Simulation summary

Formula  Space group  Case  experiment  Method  Remark  Result
nickel disulphide  P6_3mc, No. 186  -1.2% uniaxial strain along [11-20]  unstrained NiS2 (vaesite, Pa-3): band gap = 0.27 eV (300 K, approximate value)  r²SCAN+D3(BJ)  -  calculated band gap 0.00 eV
PtNi2Cu2Al5  P4mm  -  -  DFT-HSE06  -  volume 12.9 Å³/atom
ordered TiCuGe0.5Si0.5Sb  P-4m2, No. 115  on the lattice of Zr2Cu2GeSiSb2  -  DFT-PBEsol  -  bulk modulus 73 GPa
ZnSnCl6  P312, No. 149  -  -  WC  -  calculated band gap 1.21 eV
WTi2S2Se4  P3m1, No. 156  -  -  MS1  doubtful: it includes the strain energy of another functional's geometry  formation energy -0.89 eV/atom
Mg2Sc2S3Te2  P-3m1  -  -  rSCAN  -  electron effective mass 2.42 m_e
LuAg4  I4/m, No. 87  -  volume = 18.50 Å³/atom (diffraction)  PET-OMAD-S (machine-learned potential)  -  volume 18.3 Å³/atom
NaLiWO4  I-4, No. 82  on the lattice of NaLiCrO4  -  DFT-HSE06  doubtful  electron effective mass 1.69 m_e
CS14  R-3m, No. 166  at 3 GPa  -  PET-OMat-S+D3(BJ) (machine-learned potential)  without LO-TO splitting  highest zone-center phonon 1517 cm-1
HfGeSeTe3  Cmc2_1, No. 36  at 6 GPa  -  r²SCAN+D3(BJ)  -  lattice constant a 3.832 Å; lattice constant b 15.08 Å; lattice constant c 10.30 Å; density 7.955 g/cm³; mean distance to the nearest neighbour 2.631 Å; shortest distance from Hf to its first shell of neighbours 2.725 Å
Ag4SiCS6  Pm, No. 6  -  -  OFR2  doubtful  electron effective mass 0.41 m_e
Ru4Co5  I4/mmm, No. 139  -  -  DFT-PBEsol  -  elastic constant C13 206.6 GPa; elastic constant C33 446.4 GPa; elastic constant C44 229.8 GPa; largest spin moment on one atom 0.379 μB; Poisson's ratio (Hill average) 0.247; longitudinal speed of sound in a polycrystal 6.900 km/s
Hf2Ti2N  Cmmm, No. 65  -  -  PET-OMat-S (machine-learned potential)  -  formation energy -0.75 eV/atom
Mn4CoNi15  P4/mmm, No. 123  -  -  DFT-PBEsol  -  density of states within about 0.4 eV of the Fermi level 1.124 states/eV per atom; spin polarisation near the Fermi level -12.05 %; largest spin moment on one atom 3.088 μB
CuAgBiO3  Pc  -  -  DFT-PBEsol  -  shear modulus (Hill average) 25.06 GPa; Young's modulus (Hill average) 67.89 GPa; Poisson's ratio (Hill average) 0.355; longitudinal speed of sound in a polycrystal 3.619 km/s; transverse speed of sound in a polycrystal 1.717 km/s; elastic Debye temperature 238.9 K
palladium(II) metaarsenate  P-31m, No. 162  -  -  optB88-vdW  -  density of states within about 0.2 eV of the Fermi level 0.441 states/eV per atom